First-principles data

K2HgSiTe4 [P42/mcm], P-42m order with 0% unlike pairs; hybrid DFT (HSE06); mean atomic volume: 32.2 Å³ per atom
triclinic AuBrGaI3 [P1]; r2SCAN+D3(BJ) (remark: doubtful: this method may have relaxed the cell to another structure than the given one); mean atomic volume: 38.1 Å³ per atom
Al2B6N5P3 [P3m1]; DFT (r2SCAN); mean atomic volume: 9.3 Å³ per atom
orthorhombic C3Ti2Zr [Immm]; DFT (PBEsol); mean atomic volume: 10.9 Å³ per atom
tetragonal Pd12Ta2V [I4/m]; SevenNet-0 (machine-learned potential); mean atomic volume: 15.4 Å³ per atom
alpha-cristobalite SiO2 [P41212]; mBEEF; mean atomic volume: 14.8 Å³ per atom [expt.: volume = 14.11 Å³/atom (10 K, diffraction)]
orthorhombic Ag12AuSb3 [Fmm2]; PET-MAD-S 1.6 (machine-learned potential); mean atomic volume: 18.9 Å³ per atom
monoclinic ruthenium(VIII) oxide [C2/c], (001)-plane biaxial strain: -1%; PET-MAD-S 1.6+D3(BJ) (machine-learned potential); mean atomic volume: 15.0 Å³ per atom